Computed values

EAM (force field) predicts that Ni2Al [Cmc21, #36] (at 2.5 GPa) has an average volume per atom of 11.4 Å³ per atom.

r²SCAN predicts that KNa3Te2 [P-4m2] has an average volume per atom of 35.6 Å³ per atom.

HSE12 predicts that ordered Ba0.5Sr0.5ZnSi [P-3m1, #164] has an average volume per atom of 25.5 Å³ per atom.

PBEsol+SOC gives LaYAuZn [F-43m, #216] an average volume per atom of 23.9 Å³ per atom.

PBEsol gives KAlS2 [I-4m2, #119] an average volume per atom of 22.1 Å³ per atom.

r²SCAN gives TlO [I4/mmm, #139] an average volume per atom of 20.3 Å³ per atom.

PBEsol predicts that K4ZnBiSb [R3m, #160] has an average volume per atom of 42.6 Å³ per atom.

MACE-MPA-0 (machine-learned potential) predicts that AgAlTe2 [R-3m, #166] has an average volume per atom of 25.2 Å³ per atom. In experiments on AgAlTe2 (I-42d), the volume is 29.31 Å³/atom (diffraction).

r2SCAN+rVV10 predicts that Li2PbF6 [P-31m, #162] has an average volume per atom of 11.0 Å³ per atom.

r²SCAN predicts that MgB2Se4 [I4/m, #87] has an average volume per atom of 20.7 Å³ per atom.

Stillinger-Weber (force field) predicts that ordered Cd0.6Hg0.4S0.2Te0.8 [Imm2, #44] has an average volume per atom of 31.9 Å³ per atom.

r2SCANh predicts that ordered In0.25Ga0.75P0.25As0.75 [R3m, #160] (under uniaxial strain of +2% in the [1-100] direction) has an average volume per atom of 23.6 Å³ per atom.

PBEsol gives SnPbTe2 [R-3m, #166] an average volume per atom of 32.3 Å³ per atom.

GFN1-xTB (tight binding) gives Ga4As2BiP [I-4] an average volume per atom of 26.7 Å³ per atom.

PBEsol predicts that MgTiCu2Ga2 [P-3m1] has an average volume per atom of 14.9 Å³ per atom.

PBEsol predicts that Sr2IrCd [Cm] (+1.5% biaxial strain in the (001) plane) has an average volume per atom of 34.5 Å³ per atom.